{"compound": "cubic CrNi2Ga", "space_group": "Pm-3m, cubic", "method": "r²SCAN", "remark": "not the ground state", "magnetic moment [μ_B/atom]": 0.9}
{"compound": "tetragonal Cd2GeSe4", "space_group": "I-4, tetragonal", "method": "r²SCAN", "effective mass of electrons [m_0]": 0.15}
{"compound": "Hg3Zn2Se5", "space_group": "R3m", "method": "r²SCAN", "lattice constant a [Å]": 4.211, "unit-cell parameter c [Å]": 52.31, "D_calc [g/cm3]": 6.990, "mean NN distance [Å]": 2.554}
{"compound": "tetragonal Zr2TiAg3", "space_group": "P4/mmm, tetragonal", "system": "constrained to the Zr2TiZn3 lattice", "method": "HSE12s", "magnetic moment [μ_B/atom]": 0.5}
{"compound": "Ga2AlAs3", "space_group": "I-4m2", "system": "+1.2% biaxial strain in the (001) plane", "method": "MS2", "V/N [Å³/atom]": 23}
{"compound": "tetragonal Y2Hg2In", "space_group": "P4/mbm, tetragonal", "method": "r²SCAN", "V/N [Å³/atom]": 25}
{"compound": "tetragonal Hf2ZrCo3", "space_group": "P4/mmm, tetragonal", "method": "N12", "remark": "doubtful", "magnetic moment [μ_B/atom]": 0.2}
{"compound": "orthorhombic YCo", "space_group": "Cmcm, orthorhombic", "method": "PET-OMAD-S (machine-learned potential)", "V/N [Å³/atom]": 19}
{"compound": "Cu2GeS3", "space_group": "Cm", "system": "Imm2 order", "method": "r²SCAN", "V/N [Å³/atom]": 18}
{"compound": "NbFe3Te4", "space_group": "P-43m", "method": "HSE", "remark": "doubtful: it includes the strain energy of another functional's geometry", "formation enthalpy [eV per atom]": -0.3}
{"compound": "cubic Na3P", "space_group": "Pm-3m, cubic", "method": "HSE", "D_calc [g/cm3]": 1.010, "mean NN distance [Å]": 2.739, "lattice constant a [Å]": 5.478, "average distance from the Na site to its 2 nearest neighbors [Å]": 2.739, "measured": "Na3P (Na3As type, P63/mmc): density = 1.74 g/cm³ (298 K)"}
{"compound": "trigonal Ga5B3N7As", "space_group": "P3m1, trigonal", "method": "r2SCAN+rVV10", "V/N [Å³/atom]": 11}
{"compound": "UCu2P2O10", "space_group": "C2/m", "method": "GGA-PBEsol", "remark": "doubtful", "effective mass of electrons [m_0]": 2.22}
{"compound": "orthorhombic Tl2MnFCl3", "space_group": "Immm, orthorhombic", "method": "vdW-DF2", "remark": "not the ground state", "V/N [Å³/atom]": 27}
{"compound": "monoclinic GeO2", "space_group": "C2/m, monoclinic", "method": "GGA-PBEsol", "effective mass of electrons [m_0]": 0.54}
{"compound": "rhombohedral UCaO4", "method": "r²SCAN", "hole conductivity effective mass (directional harmonic mean) [m_0]": 1.752}
{"compound": "monoclinic ordered TiSe0.25Te1.75", "space_group": "Pm, monoclinic", "method": "r2SCAN+rVV10", "formation enthalpy [eV per atom]": -0.8}
{"compound": "orthorhombic CaLuSi2", "space_group": "Amm2, orthorhombic", "method": "HSEsol", "density of states within about 0.2 eV of the Fermi energy [states/eV per atom]": 0.409, "Fermi velocity averaged over the Fermi surface [10⁵ m/s]": 5.020}
{"compound": "tetragonal Hg2SiTe4", "space_group": "I-42m, tetragonal", "method": "SG4", "V/N [Å³/atom]": 33}
{"compound": "hexagonal MgZrSe2", "space_group": "P6_3/mmc, hexagonal", "method": "SCAN", "effective mass of electrons [m_0]": 0.59}
{"compound": "Mg2CdAuZn4", "space_group": "Pm", "method": "PET-MAD-S 1.6 (machine-learned potential)", "G_Hill [GPa]": 15.78, "Young's modulus (Voigt–Reuss–Hill average) [GPa]": 44.20, "isotropic Poisson ratio (VRH)": 0.401, "polycrystalline longitudinal sound velocity [km/s]": 3.643, "transverse acoustic velocity v_T in polycrystalline form [km/s]": 1.481, "Debye temperature derived from elastic moduli [K]": 190.9}
{"compound": "CaPdO3", "space_group": "P63mc", "method": "r²SCAN", "V/N [Å³/atom]": 13}
{"compound": "orthorhombic Cd3STe2", "space_group": "Imm2, orthorhombic", "system": "under biaxial strain of -3% in the (001) plane, other dimensions fixed", "method": "r2SCAN+rVV10", "effective mass of electrons [m_0]": 0.11}
{"compound": "ilmenite-type ZnGeO3", "space_group": "R-3, rhombohedral", "method": "revTPSS", "remark": "doubtful: it includes the strain energy of another functional's geometry", "formation enthalpy [eV per atom]": -1.6}
{"compound": "Pb6SnS3Se4", "space_group": "Cm", "method": "HSE", "calculated VBM–CBM gap [eV]": 0.5}
{"compound": "monoclinic Pb2H2Cl4", "space_group": "P2_1/c, monoclinic", "method": "DFT-LDA", "remark": "doubtful: it includes the strain energy of another functional's geometry", "formation enthalpy [eV per atom]": -0.7}
{"compound": "triclinic ordered ZrMo1.5W0.5O8", "space_group": "P1, triclinic", "system": "under biaxial strain of -1% in the (001) plane", "method": "SCAN+rVV10", "calculated VBM–CBM gap [eV]": 3.3}
{"compound": "orthorhombic Pt2Ni3TiAl6", "space_group": "Amm2, orthorhombic", "system": "+0.75% [100] uniaxial strain", "method": "r²SCAN", "V/N [Å³/atom]": 13}
{"compound": "IrMn", "space_group": "P4/mmm", "method": "GGA-PBEsol", "lattice constant a [Å]": 2.659, "unit-cell parameter c [Å]": 3.576, "D_calc [g/cm3]": 16.23, "mean NN distance [Å]": 2.594, "measured": "a = 2.726, c = 3.643 Å (diffraction)"}
{"compound": "tetragonal TiCo8", "space_group": "I4/mmm, tetragonal", "system": "[001] axis strained by -2.4%, remaining dimensions unchanged", "method": "GGA-PBEsol", "remark": "doubtful", "ΔE vs. the undeformed cell [meV per atom]": 6.478}
{"compound": "orthorhombic Ti7CoCu8", "space_group": "Pmm2, orthorhombic", "system": "-1.5% [001] uniaxial strain", "method": "r²SCAN", "lattice constant a [Å]": 3.117, "lattice constant b [Å]": 12.26, "unit-cell parameter c [Å]": 5.733, "D_calc [g/cm3]": 6.839, "mean NN distance [Å]": 2.529, "minimum first-shell distance around Co [Å]": 2.446}
{"compound": "tetragonal Sr2IrO4", "space_group": "I4/mmm, tetragonal", "method": "MACE-MPA-0 (machine-learned potential)", "V/N [Å³/atom]": 14, "measured": "Sr2IrO4 (I41/acd): volume = 13.89 Å³/atom (diffraction)"}